First-principles data

an optimally tuned hybrid with spin-orbit coupling run on Ba2B10O17 (No. 2), on the r2SCAN structure finished: computed smallest direct band-gap energy Eg,dir = 9.63 eV
PBEsol-1/2 run on cristobalite-type BPO4 (I-4), on the r2SCAN structure finished: computed smallest direct band-gap energy Eg,dir = 10.14 eV
HSE06+D3 run on CuB2O4 (I-42d) finished: computed smallest direct band-gap energy Eg,dir = 3.81 eV; vs measured: optical gap 3.8 eV (onset of charge-transfer absorption; weaker crystal-field absorption at 1.35-2.5 eV)
PBE0 run on orthorhombic palladium diselenide, on the r2SCAN structure finished: computed smallest direct band-gap energy Eg,dir = 2.23 eV
HSEsol run on Ir2S3 (iridium sesquisulfide) (No. 60) finished: computed smallest direct band-gap energy Eg,dir = 1.83 eV
r2SCAN0 run on cotunnite-type thorium(IV) sulfide finished: computed smallest direct band-gap energy Eg,dir = 2.75 eV
HSEsol run on AgNbO3 (silver niobium oxide) (No. 57) finished: computed smallest direct band-gap energy Eg,dir = 3.13 eV; vs measured: band gap 2.8 eV (polycrystal, UV-vis absorption)
HSE run on Ca12Al14O33 (dodecacalcium hepta-aluminate) (No. 82) finished: computed smallest direct band-gap energy Eg,dir = 3.24 eV; vs measured: Ca12Al14O33 (I-43d): band gap 7.0 eV (stoichiometric insulating C12A7, approximate)
revPBE+D3 run on CaB3O3(OH)5·4H2O (P21/c) finished: computed smallest direct band-gap energy Eg,dir = 5.52 eV
r2SCANh run on Zn2MoO4(SeO3) (P21) finished: computed smallest direct band-gap energy Eg,dir = 5.13 eV
B3LYP run on Sr2(VO)3(SeO3)5 (No. 62), on the r2SCAN+U structure finished: computed smallest direct band-gap energy Eg,dir = 4.12 eV
B3LYP run on K2ZnSn2Se6 (P4/ncc) finished: computed smallest direct band-gap energy Eg,dir = 2.81 eV